Simulation summary

Ni5Zr in Cmmm, -0.8% [010] uniaxial strain by HSE (remark: without LO-TO splitting) => top optical phonon 258 cm-1
Cs2MgSe6Y2Zn in Amm2 by optB88-vdW => hole mass (harmonic mean over directions) 0.557 m_e
Ga2Hf in Cmcm by LDA => energy of formation -0.4 eV/atom
scandium oxyorthosilicate in Cmc2_1 by MACE-MPA-0 (machine-learned potential) (remark: without LO-TO splitting) => top optical phonon 994 cm-1
Ca2Zn3Se4Te in R3m by HSE => calculated smallest direct gap 1.476 eV
BaIn2O4 in I4_1/amd by HISS+SOC => calculated band gap 3.9 eV; vs observed: BaIn2O4 (monoclinic, P21/c): band gap 2.8 eV (powder, diffuse reflectance)
Ca2Pd2Si in Immm by PET-OMAD-S (machine-learned potential) => volume 20 Å³/atom
Al4La3S12Y in Pm by GGA-PBEsol => hole mass (harmonic mean over directions) 0.541 m_e, shear modulus (Hill average) 38.66 GPa, Young's modulus (Hill average) 100.8 GPa, Poisson's ratio (Hill average) 0.304, longitudinal speed of sound in a polycrystal 5.718 km/s
FeMn2Ti3 in P4/mmm, (001)-plane biaxial strain: +3% by PET-OMat-S (machine-learned potential) => energy relative to the unstrained cell 22.42 meV/atom, mean in-plane stress, positive in tension 8.639 GPa
BaBiCaSn in Pmmm by GGA-PBEsol (remark: without LO-TO splitting) => top optical phonon 142 cm-1
AuGaSn in F-43m by M06-SX => calculated band gap 0.0 eV
SrCoSi in P4/nmm by BEEF-vdW => density of states within about 0.2 eV of the Fermi level 0.595 states/eV per atom